DFT results

tetragonal ordered Ge0.5Si0.5O2 (space group No. 82) by DFT (PBEsol) => volume 15.4 Å³ per atom
monoclinic NiSbTe4 (space group No. 10) by DFT (PBE) => volume 28.1 Å³ per atom
trigonal HfSSe (space group No. 156), biaxially strained by +1% in the (0001) plane by rev-vdW-DF2 => volume 23.5 Å³ per atom
orthorhombic TiSc2CaO6 (space group No. 44) by rigid-ion Morse (force field) => volume 12.2 Å³ per atom
hexagonal La2O3, -0.75% [1-100] uniaxial strain by MACE-MPA-0 (machine-learned potential) => volume 16.5 Å³ per atom [lab value: unstrained La2O3 (Ia-3): volume 18.62 Å³/atom (diffraction)]
rhombohedral ordered Mg0.2Hg0.8S (space group No. 160) by MACE-MPA-0 (machine-learned potential) => volume 26.3 Å³ per atom
trigonal CuAgCo (space group No. 156) by PET-OMat-S (machine-learned potential) => volume 13.6 Å³ per atom
trigonal Ga3Sc2AlN6 (space group No. 156), +1% [0001] uniaxial strain by DFT (PBEsol) => volume 9.9 Å³ per atom
B2NP (space group Ima2) by GFN1-xTB (tight binding) => volume 8.9 Å³ per atom
orthorhombic CoLaO2S (space group No. 25) by DFT (PBEsol) => volume 14.6 Å³ per atom
rock-salt NaF (space group Fm-3m) by PET-MAD-S 1.6 (machine-learned potential) => volume 12.1 Å³ per atom [lab value: volume 12.49 Å³/atom (341 K, diffraction)]
rhombohedral NiCoSi4 (space group No. 166), biaxially strained by -1.6% in the (0001) plane by GFN1-xTB (tight binding) => volume 14.0 Å³ per atom
orthorhombic AlInZnO4 (space group No. 74) by DFT (r2SCAN) => volume 11.1 Å³ per atom
KZnAs (space group P63/mmc) by MACE-MPA-0 (machine-learned potential) => volume 27.8 Å³ per atom [lab value: volume 26.43 Å³/atom (diffraction)]
cubic PtFe (space group No. 221) by DFT (PBE) (remark: not the ground state) => volume 14.3 Å³ per atom [lab value: PtFe (P4/mmm): volume 13.70 Å³/atom (diffraction)]
AlBAs2 (space group P-3m1) by rVV10 => volume 18.9 Å³ per atom
Ni3Si (space group Pm-3m) by MS2 => volume 10.3 Å³ per atom
ThCr2Si2-type Zn2BaAs2 by DFT (PBE) => volume 23.6 Å³ per atom [lab value: Zn2BaAs2 (Pnma): volume 23.19 Å³/atom (diffraction)]
orthorhombic WHfO5 (space group No. 31) by MACE-MPA-0 (machine-learned potential) => volume 14.7 Å³ per atom
trilayer nickelate Ni3La4O8, biaxially strained by +2% in the (001) plane by CHGNet 0.3.0 (machine-learned potential) => volume 14.2 Å³ per atom [lab value: unstrained Ni3La4O8 (I4/mmm): volume 13.72 Å³/atom (diffraction)]
tetragonal BiScLa2O6 (space group No. 123), at a pressure of 3 GPa by PET-OMat-S (machine-learned potential) => volume 15.2 Å³ per atom
CoPtNi (space group Imm2) by EAM (force field) => volume 12.0 Å³ per atom
Mg2Al5 (space group I4/mmm) by DFT (PBEsol) => volume 17.7 Å³ per atom
trigonal Ta3HfC2P2 (space group No. 156) by MACE-MPA-0 (machine-learned potential) => volume 13.8 Å³ per atom
monoclinic ordered PtNiSi0.5Ge1.5 (space group No. 6) by DFT-LDA => volume 14.2 Å³ per atom
rhombohedral ordered Mg0.2Zn0.8S (space group No. 160), biaxially strained by +1.5% in the (0001) plane by DFT (PBE) => volume 21.2 Å³ per atom
tetragonal ZnAgNaO2 (space group No. 107), at a pressure of 7.5 GPa by PET-OMAD-S (machine-learned potential) => volume 12.9 Å³ per atom
tetragonal Ni9Pt2Fe (space group No. 123) by DFT (PBE) => volume 11.9 Å³ per atom
tetragonal Cd6HfCa (space group No. 123) by DFT (PBEsol) => volume 21.7 Å³ per atom
rutile WO2 (space group No. 136), biaxially strained by +2.4% in the (001) plane by DFT-LDA => volume 11.1 Å³ per atom [lab value: unstrained WO2 (P21/c): volume 11.09 Å³/atom (diffraction)]
orthorhombic MgGeN2 (space group No. 33), biaxially strained by -1.5% in the (001) plane by DFT (PBEsol) => volume 11.5 Å³ per atom
orthorhombic In2NP (space group No. 31) by DFT (r2SCAN) => volume 20.1 Å³ per atom